Simulation summary

GGA-PBEsol predicts that In3Zn2 (P-3m1) has an atomic volume of 22.4 Å^3/atom. HSE predicts that Mo2SSe2Te (P3m1) has a calculated electronic band gap of 0.00 eV. GGA-PBEsol predicts that KGe2H3O5 (P1) has a me* of 0.52 m_e. HSE03 predicts that MnIrCaSi2 (I-4m2) (remark: without LO-TO splitting) has an ω_max(Γ) of 372 cm^-1. r2SCAN+rVV10+SOC predicts that Mo2CSi (Imm2) (remark: doubtful: the cells may differ in a second way, such as a distortion that only some of them made, so their differences needn't come from the stated change) has a density of states within about 0.2 eV of the Fermi energy of 0.518 states/eV per atom and an average band velocity magnitude at EF of 4.108 10⁵ m/s. HSE gives In2Zn6N (Fm-3m) an E_f of 0.21 eV/atom. r²SCAN gives AgRh2Y3 (P4/mmm) (-0.75% biaxial strain parallel to (001)) (remark: without LO-TO splitting) an ω_max(Γ) of 187 cm^-1. rMGGAC gives KHI2 (C2/c) a calculated electronic band gap of 4.84 eV. HSE06+BSE gives InSrNaF6 (P312) a binding energy Eb of the lowest-energy direct exciton of 2.350 eV, a first bright exciton energy EX of 5.545 eV and a refractive index at λ = 589 nm from the Bethe–Salpeter equation of 1.502. sX-LDA predicts that CuLi5O4 (C2/m) (-1% biaxial strain parallel to (100)) has a calculated electronic band gap of 2.85 eV. MS1 gives NaDyS2 (R-3m) (+1% biaxial strain in the (11-20) plane) a magnetization M of 1.25 μB/atom. SevenNet-l3i5 (machine-learned potential) predicts that Lu2TeS (R-3m) has an atomic volume of 23.6 Å^3/atom. MS1 predicts that ZnMgSr (P4/nmm) (remark: doubtful: it includes the strain energy of another functional's geometry) has an E_f of -0.16 eV/atom. HSE predicts that Zr2Ge (P4/nmm) has an E_f of -0.74 eV/atom. PBEsol+SOC predicts that Al2Cr3Ti (P4/mmm) has a magnetization M of 1.11 μB/atom. r²SCAN gives HfZrTi2As2 (I4mm) (at 10 GPa) an atomic volume of 16.5 Å^3/atom. In the lab, AgGaTe2 (I-42d) shows a volume of 29.51 Å³/atom (diffraction). BEEF-vdW predicts that silver gallium telluride (C2) has an atomic volume of 32.6 Å^3/atom. r²SCAN gives AuCaO2 (C2/m) a lowest Γ-point phonon frequency excluding acoustic modes (imaginary reported as negative) of 76.81 cm^-1, a mean phonon thermal conductivity κph at a temperature of 300 K of 6.399 W/m-K and a mean κ_lat of the monoisotopic crystal at T = 300 K of 6.426 W/m-K. r²SCAN predicts that InKCl4 (I-4) has a lowest Γ-point phonon frequency excluding acoustic modes (imaginary reported as negative) of -47.90 cm^-1. r²SCAN gives C15 NbCr2 (Fd-3m) (+1.6% uniaxial strain along [001]) a density of states within about 0.2 eV of the Fermi energy of 0.996 states/eV per atom, an energy difference ΔE with respect to the unstrained lattice of 1.610 meV/atom and a uniaxial stress σ (positive in tension) of 2.508 GPa. Experiment gives unstrained TiCu3LiTe4 (P-43m) a = 5.983 Å (single crystal, 293 K, single-crystal X-ray diffraction). r²SCAN predicts that TiCu3LiTe4 (P-43m) (+3% biaxial strain parallel to (111)) has a cell length a of 6.155 Å, a density ρ of 5.394 g/cm³, an avg. NN distance rNN of 2.622 Å, a shortest Cu–X distance (X in the first shell) of 2.618 Å, a longest Cu bond length in the first coordination shell of 2.675 Å and a lattice strain perpendicular to the (111) planes of -2.732 %. HSE gives CdNa2STe (P3m1) an E_f of -0.96 eV/atom. r²SCAN gives PbSn3Si2 (Imm2) (constrained to the Sn3GeSi2 lattice) (remark: without LO-TO splitting) an ω_max(Γ) of 364 cm^-1. HSE predicts that PbNi2O4 (Fd-3m) has a magnetization M of 0.57 μB/atom.